{"formula": "rhombohedral BaTiO3", "sg": "R3m", "xc": "HSE06", "theoretical widest gap near the Fermi level [eV]": 3.794, "theoretical gap between filled and empty levels [eV]": 3.794, "experiment": "BaTiO3 (tetragonal, P4mm): band gap = 3.3 eV"}
{"formula": "Mg3Zn5S5Se3", "sg": "Pm", "case": "Li substituting for Zn (site 4 of 5), 1 in 10", "xc": "r2SCAN", "theoretical widest gap near the Fermi level [eV]": 2.425, "theoretical gap between filled and empty levels [eV]": 0.000}
{"formula": "ordered Mg0.4Cd0.6S0.2Te0.8", "sg": "Cm", "case": "Au_Mg defect, 1 out of 6", "xc": "SOGGA", "theoretical widest gap near the Fermi level [eV]": 0.655, "theoretical gap between filled and empty levels [eV]": 0.000}
{"formula": "ordered Mg0.4Cd0.4Hg0.2S", "sg": "P1", "case": "Al_Mg defect (site 2 of 2), 1 out of 6", "xc": "HSE06", "theoretical widest gap near the Fermi level [eV]": 2.061, "theoretical gap between filled and empty levels [eV]": 0.000}
{"formula": "Ga4Al4P7As", "sg": "Cm", "case": "Si substituting for P (site 6 of 7), 1 in 21", "xc": "r2SCAN", "theoretical widest gap near the Fermi level [eV]": 1.544, "theoretical gap between filled and empty levels [eV]": 0.000}
{"formula": "delafossite YCuO2", "sg": "R-3m", "case": "Ga substituting for Cu, 1 in 13", "xc": "r2SCAN+rVV10", "theoretical widest gap near the Fermi level [eV]": 1.334, "theoretical gap between filled and empty levels [eV]": 1.334, "experiment": "undoped YCuO2 (phase not stated): optical gap = 3.5 eV"}
{"formula": "CaH4SeO6", "sg": "C2/c", "case": "V_O^0 defect (next to 1 Se), simulation box of 24 atoms", "xc": "r2SCAN", "theoretical widest gap near the Fermi level [eV]": 4.341, "theoretical gap between filled and empty levels [eV]": 4.341}
{"formula": "double perovskite MgLa2ZrO6", "case": "Sr_La defect, 1 out of 8", "xc": "HSE06", "theoretical widest gap near the Fermi level [eV]": 4.691, "theoretical gap between filled and empty levels [eV]": 1.324, "net spin moment of the cell [μB]": 1, "largest spin moment on one atom [μB]": 0.733}
{"formula": "CuFeI4", "sg": "C2", "xc": "r2SCAN", "theoretical widest gap near the Fermi level [eV]": 0.847, "theoretical gap between filled and empty levels [eV]": 0.847}
{"formula": "manganous fluoride", "sg": "Pbcn", "case": "V_F^0 defect, simulation box of 24 atoms", "xc": "DSH", "theoretical widest gap near the Fermi level [eV]": 4.003, "theoretical gap between filled and empty levels [eV]": 2.691, "net spin moment of the cell [μB]": 1, "largest spin moment on one atom [μB]": 4.817, "experiment": "undoped MnF2 (rutile, P42/mnm): band gap = 9.0 eV"}
{"formula": "Ca5VO6", "sg": "C2/m", "case": "N_O defect (site 1 of 2), 1 out of 24", "xc": "HSE06", "remark": "not the ground state", "theoretical widest gap near the Fermi level [eV]": 2.455, "theoretical gap between filled and empty levels [eV]": 2.455, "net spin moment of the cell [μB]": 11, "largest spin moment on one atom [μB]": 2.459}
{"formula": "BaLa2ZnO5", "sg": "I4/mcm", "xc": "PBEsol", "theoretical widest gap near the Fermi level [eV]": 3.053, "theoretical gap between filled and empty levels [eV]": 3.053, "experiment": "optical gap = 4.7 eV (roughly, from a Tauc plot for an indirect gap, at an unstated temperature, by diffuse reflectance, on a powder)"}
{"formula": "La2MoO6", "sg": "I41/acd", "case": "Ge_Mo defect, 1 out of 4", "xc": "HSE06", "theoretical widest gap near the Fermi level [eV]": 2.628, "theoretical gap between filled and empty levels [eV]": 1.263, "net spin moment of the cell [μB]": 2, "largest spin moment on one atom [μB]": 0.439, "experiment": "La2MoO6 (I41/acd): optical gap = 3.65 eV (at an unstated temperature, by reflection spectroscopy, on a powder)"}
{"formula": "Ag2ZnGeTe4", "sg": "I-4", "xc": "HSE06", "remark": "doubtful", "theoretical widest gap near the Fermi level [eV]": 0.868}
{"formula": "Sn2TiO4", "sg": "P42/mbc", "case": "Rh_Ti defect, 1 out of 4", "xc": "HSE06", "theoretical widest gap near the Fermi level [eV]": 1.487, "theoretical gap between filled and empty levels [eV]": 0.000, "experiment": "Sn2TiO4 (P42/mbc): optical gap = 1.5 eV (roughly, the onset of the photovoltage, at an unstated temperature, by surface photovoltage spectroscopy, on a powder)"}
{"formula": "Pb5Sn2Se2Te5", "sg": "Cm", "xc": "mTASK", "remark": "doubtful: the cell may not be fully relaxed", "theoretical widest gap near the Fermi level [eV]": 1.158, "theoretical gap between filled and empty levels [eV]": 1.158}
{"formula": "BaCaCdSb2", "sg": "Cmc21", "case": "V_Ba^0 defect, simulation box of 30 atoms", "xc": "BLYP", "theoretical widest gap near the Fermi level [eV]": 0.475, "theoretical gap between filled and empty levels [eV]": 0.000}
{"formula": "tetragonal LaVO4", "sg": "I41/amd", "case": "Pt substituting for V, 12.5% Pt", "xc": "PBEsol", "remark": "doubtful", "theoretical widest gap near the Fermi level [eV]": 0.816, "experiment": "undoped LaVO4 (monoclinic monazite, P21/c): band gap = 3.4 eV (powder, 300 K, diffuse reflectance)"}
{"formula": "ordered In0.25Ga0.75Se", "sg": "P63mc", "xc": "HSEsol", "theoretical widest gap near the Fermi level [eV]": 1.446, "theoretical gap between filled and empty levels [eV]": 1.446}
{"formula": "indium(II) sulfide", "sg": "Pnnm", "case": "Mn_In defect, 1 out of 16", "xc": "HSE06", "theoretical widest gap near the Fermi level [eV]": 1.076, "theoretical gap between filled and empty levels [eV]": 0.703, "net spin moment of the cell [μB]": 4, "largest spin moment on one atom [μB]": 4.271, "experiment": "undoped InS (Pnnm): band gap = 1.9 eV (single crystal, 300 K, optical measurements)"}
{"formula": "Tl4PbTe3", "sg": "I4/mcm", "case": "Br_Te defect (8-fold site), 1 out of 12", "xc": "HSE06", "theoretical widest gap near the Fermi level [eV]": 0.519, "theoretical gap between filled and empty levels [eV]": 0.000, "experiment": "undoped Tl4PbTe3 (tetragonal, I4/mcm): band gap = 0.19 eV (single crystal, ellipsometry / UV-vis diffuse reflectance)"}
{"formula": "CaRuO4", "sg": "I41", "case": "V_O^0 defect, simulation box of 24 atoms", "xc": "r2SCAN", "theoretical widest gap near the Fermi level [eV]": 0.649, "theoretical gap between filled and empty levels [eV]": 0.649}
{"formula": "lutetium digermanate", "sg": "C2/m", "case": "V_O^0 defect (site 2 of 3), simulation box of 33 atoms", "xc": "HISS", "theoretical widest gap near the Fermi level [eV]": 4.987, "theoretical gap between filled and empty levels [eV]": 4.987}
{"formula": "4H-carborundum", "xc": "DD-RSH-CAM", "theoretical widest gap near the Fermi level [eV]": 3.494, "theoretical gap between filled and empty levels [eV]": 3.494, "experiment": "band gap = 3.3 eV (4H)"}